crystal; symmetry; system; theory; result; measured
PNH3Cl3; Cmc21; no spin; r2SCAN+D4; average volume per atom 17.4 Å3/atom; -
AgRuF8; P-1; -; PBE; net magnetization 0.00 μ_B/atom; -
ScMnCo2Si2; Pmn21, orthorhombic; -; r2SCAN; "largest atom-resolved magnetic moment 3.60 μ_B; μ_0M_s 0.59 T; abs(P(EF)) 54 %; E(lowest non-FM order) − E(FM) 14 meV per magnetic atom"; -
HoScO2Cl2; Pmma, orthorhombic; -; r2SCAN+rVV10; "volumetric mass density 5.31 g cm⁻³; energy relative to the most stable decomposition products 46 meV/atom"; -
V4O4(OH); P1; -; r2SCAN+U; "largest atom-resolved magnetic moment 2.08 μ_B; μ_0M_s 0.00 T; E(lowest non-FM order) − E(FM) -169.6 meV per magnetic atom"; -
RbTl2AlF6; Fm-3m, cubic; -; r2SCAN; "volumetric mass density 6.08 g cm⁻³; cohesive energy Ec 4.31 eV/atom"; -
Cu3Ge3Si5As9; P2; -; r2SCAN; formation energy -0.05 eV/atom; -
Ag2ZnFeO4; P2/m; -; r2SCAN; "volumetric mass density 7.06 g cm⁻³; cohesive energy Ec 3.92 eV/atom"; -
RhNbO4; P-421m; -; r2SCAN; calculated E_gap 1.46 eV; -
Bi2O2Se; P-3m1, trigonal; -; r2SCAN; net magnetization 0.00 μ_B/atom; -
clinopyroxene MgGeO3; -; -; HSE06; calculated E_gap 4.59 eV; MgGeO3 (Pbca): optical gap = 5.68 eV (polycrystal, 295 K, diffuse reflectance)
Al2SnTe4; P4/n, tetragonal; -; r2SCAN+rVV10; formation energy -0.43 eV/atom; -
NdAu5As2; P21/m, monoclinic; -; r2SCAN; average volume per atom 19.7 Å3/atom; -
CsTaSe5; P21, monoclinic; -; r2SCAN+rVV10; calculated smallest direct gap 1.32 eV; -
Be2PO2F5; P1, triclinic; -; PBE; calculated E_gap 6.81 eV; -
TiOF2; P3121; -; PBEsol; net magnetization 0.00 μ_B/atom; -